{"compound": "1T-TiSSe", "system": "2D form, 1 layer", "method": "rev-vdW-DF2", "remark": "doubtful: the k-mesh, or the interpolation on it, may be too coarse", "density of states within about 0.2 eV of the Fermi energy [states/eV per atom]": 0.316}
{"compound": "CoAg3Ti3Al", "space_group": "#21", "method": "PBEsol", "magnetic moment per atom [μ_B/atom]": 0.22}
{"compound": "Hg2ZnTe3(100) surface", "space_group": "#119", "system": "9.0 Å film", "method": "r2SCAN+D3(BJ)", "valence band maximum below the vacuum level [eV]": 5.12}
{"compound": "YbCeSe3(110) surface", "space_group": "#63", "system": "3.8 Å film", "method": "PBEsol", "remark": "doubtful", "conduction band minimum below the vacuum level [eV]": 4.78}
{"compound": "LaY2In3Se6", "space_group": "#12", "method": "HSE06", "E_form [eV/atom]": -1.50}
{"compound": "Gd2Ge2O7", "space_group": "#12", "method": "PBEsol", "remark": "without LO-TO splitting", "highest phonon wavenumber at q = 0 (without LO–TO splitting) [1/cm]": 918}
{"compound": "InGaAl4As6", "space_group": "#6", "system": "boron incorporated on the aluminum sublattice (BAl) (site 2 of 4), 1 in 16", "method": "DD-RSH-CAM", "calculated largest energy gap near the Fermi level [eV]": 1.898, "calculated gap between the highest occupied and lowest unoccupied levels [eV]": 1.898}
{"compound": "Mg2Rh3In(100) surface", "space_group": "#65", "system": "11.0 Å film", "method": "r2SCAN+D3(BJ)", "electron work function [eV]": 4.40}
{"compound": "HfGe6C7", "space_group": "#44", "method": "r²SCAN", "crystallographic density D_x [g/cm³]": 6.619, "mean NN distance [Å]": 1.989, "unit-cell edge length a [Å]": 3.272, "unit-cell parameter b [Å]": 23.20, "lattice parameter c [Å]": 4.617, "average distance from Ge to its 4 nearest neighbors [Å]": 1.991}
{"compound": "Sc5ZrRu6(001) surface", "space_group": "#71", "system": "13.5 Å film", "method": "HSE06", "density of states within about 0.2 eV of the Fermi energy [states/eV per atom]": 0.364}
{"compound": "NiIn6Bi2(10-10) surface", "space_group": "#189", "system": "13.8 Å film", "method": "N12", "density of states within about 0.2 eV of the Fermi energy [states/eV per atom]": 0.459}
{"compound": "Co2Pt5Ni5", "space_group": "C2/m", "method": "r²SCAN", "unit-cell edge length a [Å]": 11.30, "unit-cell parameter b [Å]": 3.654, "lattice parameter c [Å]": 8.348}
{"compound": "YScPd2", "system": "(110) film, about 7 Å thick, with Ni for the outermost Pd", "method": "WC", "density of states within about 0.2 eV of the Fermi energy [states/eV per atom]": 0.670}
{"compound": "HfPtGe", "space_group": "#157", "method": "OFR2", "remark": "doubtful: the cell's symmetry or starting geometry may have kept it from a lower structure", "density of states within about 0.4 eV of the Fermi energy [states/eV per atom]": 0.393}
{"compound": "ordered HfS0.5Se1.5", "system": "antimony incorporated on the selenium sublattice (SbSe) (site 1 of 3) in a sheet, 1 in 18", "method": "HSE06", "remark": "doubtful", "substitution energy [eV]": 3.19}
{"compound": "ZrBrCl", "system": "Se substituting for Cl in a sheet, 25% Se", "method": "HSE06", "calculated gap between the highest occupied and lowest unoccupied levels [eV]": 0.644, "net spin magnetisation per cell [μB]": 1, "highest spin magnetic moment among all atomic sites [μB]": 0.410}
{"compound": "α-Zn3V2O8", "system": "mercury incorporated on the zinc sublattice (Hg_Zn) (site 2 of 2), 1 in 6", "method": "r²SCAN", "substitution energy [eV]": 3.28}
{"compound": "ZnAg", "space_group": "Fd-3m", "method": "LDA", "mean atomic volume [Å³ per atom]": 15.0, "experiment": "ZnAg (Pm-3m): volume = 15.72 Å³/atom (diffraction)"}
{"compound": "Ca6Mg2O", "space_group": "Fm-3m", "system": "(111) surface, 17.5 Å film", "method": "HISS", "density of states within about 0.2 eV of the Fermi energy [states/eV per atom]": 0.628}
{"compound": "Y2LuScO6(11-20) surface", "space_group": "#187", "system": "3.6 Å film", "method": "r2SCAN+D3(BJ)-ATM", "conduction band minimum below the vacuum level [eV]": 1.82}
{"compound": "Zr3Nb2Ge3", "space_group": "#193", "method": "MVS", "density of states within about 0.4 eV of the Fermi energy [states/eV per atom]": 0.539}
{"compound": "Ca2GaAl2", "space_group": "#12", "system": "neutral vacancy on the calcium sublattice (VCa) (15-fold site), 30-atom cell, from the pure elements", "method": "r²SCAN", "E_f [eV]": 2.53}
{"compound": "Rh2CuAl3(101) surface", "space_group": "#123", "system": "11.2 Å film", "method": "r²SCAN", "electron work function [eV]": 4.08}
{"compound": "Ta3Mo(110) surface", "space_group": "#225", "system": "9.2 Å film", "method": "HSE06", "electron work function [eV]": 4.83}